Computed values

Formula & Space group & Theory & Polycrystalline longitudinal sound velocity [km/s] & Shear-wave speed in the polycrystal [km/s] & Elastic Debye temperature [K] & experimental value \\
\hline
orthorhombic Sb2 Sc5 Se1 & Pnma, no. 62 & r2SCAN+rVV10, from the elastic constants & 5.26 & 2.94 & 347 & - \\
monoclinic Au1 Bi2 Rb1 & P2/m, no. 10 & r2SCAN+rVV10, from the elastic constants & 1.97 & 1.02 & 92 & - \\
AgCu7P8N16 & I-4 & r2SCAN, from the elastic constants & 8.02 & 4.31 & 668 & - \\
tetragonal Ge2 Hf3 & P4/mbm, no. 127 & r2SCAN, from the elastic constants & 4.71 & 2.78 & 344 & - \\
tetragonal Ag1 Cu3 & P4/nmm, no. 129 & r2SCAN, from the elastic constants & 4.40 & 1.88 & 277 & - \\
ludwigite-type Ni2AlO2(BO3) & - & r2SCAN+U, from the elastic constants & 8.30 & 4.48 & 707 & - \\
hexagonal Bi3 Sr5 & P63/mcm, no. 193 & r2SCAN+rVV10, from the elastic constants & 3.21 & 1.93 & 187 & - \\
orthorhombic Lu2 O5 Zr1 & Cmcm, no. 63 & r2SCAN, from the elastic constants & 5.70 & 2.82 & 379 & - \\
rhombohedral C2 Nb1 Ti1 & R-3m, no. 166 & r2SCAN, from the elastic constants & 9.43 & 5.74 & 855 & - \\
La2O & P4/mmm & r2SCAN, from the elastic constants & 4.00 & 2.03 & 237 & - \\
scheelite lithium yttrium tetrafluoride & - & r2SCAN, from the elastic constants & 5.75 & 2.90 & 421 & - \\
cubic Al4 As3 Sb1 & P-43m, no. 215 & r2SCAN+rVV10, from the elastic constants & 5.68 & 3.23 & 367 & - \\
orthorhombic Hf3 O1 Zr6 & Cmc21, no. 36 & r2SCAN, from the elastic constants & 4.72 & 2.62 & 315 & - \\
tetragonal Ba3 O7 Ta2 & I4/mmm, no. 139 & r2SCAN+rVV10, from the elastic constants & 5.51 & 2.96 & 396 & - \\
Sr2Zn3As2O2 & I4/mmm & r2SCAN, from the elastic constants & 4.86 & 2.83 & 357 & - \\
InMo3Te3 & P63/m & r2SCAN+rVV10, from the elastic constants & 3.22 & 1.86 & 196 & - \\
tetragonal Ge1 Sb1 Zr1 & P4/nmm, no. 129 & r2SCAN, from the elastic constants & 5.31 & 3.25 & 385 & - \\
hexagonal Ca1 Hg2 & P6/mmm, no. 191 & r2SCAN+rVV10, from the elastic constants & 2.83 & 1.50 & 167 & - \\
triclinic Ge1 Mn16 O48 Si15 & P1, no. 1 & r2SCAN+U, from the elastic constants & 6.38 & 3.58 & 518 & - \\
stannite Cu2CdSnTe4 & - & r2SCAN+rVV10, from the elastic constants & 3.61 & 1.83 & 195 & - \\
rhombohedral Al1 Mg8 O32 Sc15 & R-3m, no. 166 & r2SCAN, from the elastic constants & 8.68 & 4.79 & 695 & - \\
Ruddlesden-Popper Ba2ZrO4 & I4/mmm & r2SCAN+rVV10, from the elastic constants & 5.76 & 3.15 & 406 & - \\
trigonal Al2 Ge2 La1 & P-3m1, no. 164 & r2SCAN+rVV10, from the elastic constants & 5.04 & 2.80 & 325 & Debye temperature = 306 K (calorimetric, Cp/T against T² fit below about 8 K) \\
orthorhombic Ag1 Na2 Sb1 & Cmcm, no. 63 & r2SCAN, from the elastic constants & 3.37 & 1.97 & 214 & - \\